Task: estimate the PBE0 result for InN2Sc (space group No. 122).
Answer: calculated E_gap 3.7 eV

Q: What does DFT-PBE give for CuGeP2 (space group No. 122)?
A: The calculated E_gap is 0.0 eV.

Task: estimate the DFT-PBEsol result for beta-cristobalite silicon dioxide (space group No. 122).
Answer: calculated E_gap 5.8 eV
As measured, SiO2 (phase not stated) has a band gap of 9.0 eV (indirect).

Q: What does HSE06@PBE give for CsAu (cesium auride) (space group No. 221)?
A: The calculated E_gap is 1.0 eV.
In the lab, it shows an optical gap of 2.6 eV (CsCl type, 298 K).

Q: What does rev-vdW-DF2 give for w-aluminum nitride?
A: The calculated E_gap is 4.2 eV.
In the lab, it shows a band gap of 6.2 eV (2H, direct).

Q: What does DFT (r2SCAN) give for B3 beryllium sulphide (at 9 GPa)?
A: The calculated E_gap is 3.4 eV.
In the lab, BeS (F-43m) at ambient pressure shows a band gap of 5.5 eV.

Task: estimate the HSE03 result for Nowotny–Juza lithium zinc nitride (at 15 GPa).
Answer: calculated E_gap 2.3 eV
Experimentally, LiZnN (F-43m) at ambient pressure has a band gap of 1.91 eV (at an unstated temperature).

Task: estimate the PBE0@PBE result for CdMgS2 (space group No. 156) (-1.5% axial strain in the [0001] direction).
Answer: calculated E_gap 3.7 eV

Task: estimate the PW91 result for ZnSiN2 (zinc silicon nitride) (space group No. 160) (-4.5% biaxial strain parallel to (0001)).
Answer: calculated E_gap 0.8 eV

Q: What does DFT-PBE give for cubic cadmium telluride (+1.2% biaxial strain parallel to (001))?
A: The calculated E_gap is 0.5 eV.
As measured, unstrained CdTe (zincblende, F-43m) has a band gap of 1.49 eV (298 K, direct).

Q: What does GW (G0W0 from LDA) give for Au2S (aurous sulfide) (space group No. 224) (at 4 GPa)?
A: The calculated E_gap is 2.5 eV.

Task: estimate the r²SCAN+rVV10 result for BN (boron nitride) (space group No. 194).
Answer: calculated E_gap 1.8 eV
Measurements on BN (hexagonal, P63/mmc) find a band gap of 5.9 eV.

Q: What does HSE06@PBE give for Ca2PI (space group R-3m)?
A: The calculated E_gap is 2.4 eV.

Q: What does B3LYP give for NaYS2 (sodium yttrium sulfide) (space group No. 166)?
A: The calculated E_gap is 3.7 eV.
In the lab, NaYS2 (R-3m) shows a band gap of 4.01 eV (doped, band edge in photoluminescence excitation).

Q: What does DFT (r2SCAN) give for zinc-blende boron phosphide (space group No. 216) (+1.5% axial strain in the [111] direction)?
A: The calculated E_gap is 1.4 eV.
In experiments on unstrained BP (adamantine, F-43m), the band gap is 2.0 eV (300 K).

Task: estimate the hybrid DFT (HSE06) result for ClCs4I3 (space group No. 229).
Answer: calculated E_gap 5.0 eV

Q: What does hybrid DFT (HSE06) give for cubic cadmium(II) fluoride (+1.5% biaxial strain parallel to (001))?
A: The calculated E_gap is 5.1 eV.
Experimentally, unstrained CdF2 (Fm-3m) has a band gap of 8.0 eV (approximate value).

Task: estimate the DFT-PBE result for CdS2Zn (space group No. 160).
Answer: calculated E_gap 1.4 eV

Q: What does PBE0 give for 3C-SiC (space group F-43m) (-2% uniaxial strain along [110])?
A: The calculated E_gap is 2.8 eV.
Measurements on unstrained SiC (β (cubic, diamond-type), F-43m) find a band gap of 2.2 eV.

Q: What does GLLB-SC give for rock-salt sodium bromide (space group No. 225)?
A: The calculated E_gap is 7.9 eV.
Measurements on NaBr (Fm-3m) find a band gap of 7.5 eV (NaCl structure).

Task: estimate the HSE06@PBE result for AlGaO3 (space group No. 160) (+0.5% biaxial strain parallel to (0001)).
Answer: calculated E_gap 3.6 eV
As measured, AlGaO3 (alloy, R-3c) has a band gap of 6.45 eV (film, XPS energy-loss onset).

Q: What does DFT (r2SCAN) give for alpha-lithia?
A: The calculated E_gap is 5.8 eV.
As measured, it has a band gap of 8.0 eV.

Q: What does DFT-PBEsol give for anatase titania (space group No. 141) (at 5 GPa)?
A: The calculated E_gap is 2.0 eV.
Experimentally, TiO2 (anatase, I41/amd) at ambient pressure has a band gap of 3.23 eV.

Task: estimate the DFT (r2SCAN) result for C4Si3Ta (space group No. 156).
Answer: calculated E_gap 0.0 eV

Task: estimate the HSE06@PBE result for zinc-blende ZnSe (at 1 GPa).
Answer: calculated E_gap 2.4 eV
Experiment gives ZnSe (F-43m) at ambient pressure a band gap of 2.58 eV (298 K).

Task: estimate the DFT-PBE result for Al2PSb (space group No. 156) (at 0.5 GPa).
Answer: calculated E_gap 0.2 eV

Task: estimate the DFT-PBEsol result for Au2NaSb (space group No. 225).
Answer: calculated E_gap 0.0 eV

Task: estimate the DFT-PBE result for WC-type tantalum mononitride (+4.5% axial strain in the [0001] direction).
Answer: calculated E_gap 0.0 eV
In experiments on unstrained TaN (ε, hexagonal B35), the band gap is 0 eV (a metal, no gap).

Task: estimate the DFT-PBE result for hafnon (hafnium orthosilicate) (at 12 GPa).
Answer: calculated E_gap 5.5 eV
In the lab, HfSiO4 (amorphous) at ambient pressure shows a band gap of 6.0 eV.

Task: estimate the HSE06@PBE result for cubic perovskite potassium trifluorozincate.
Answer: calculated E_gap 6.3 eV

Q: What does DFT (r2SCAN) give for D022 vanadium trialuminide (at 3 GPa)?
A: The calculated E_gap is 0.0 eV.

Q: What does DFT-PBEsol give for AlBaGeH (space group No. 156)?
A: The calculated E_gap is 0.7 eV.